Calculated properties

1. gamma-InSe (space group R3m): PBE+D3(BJ) stiffness matrix element C33 34.09 GPa, stiffness matrix element C44 10.36 GPa, ν_H 0.267; vs lab value: C33 36 GPa
2. ordered BaHf0.5Zr0.5O3 (space group P4/mmm): SCAN V/N 14.6 Å^3/atom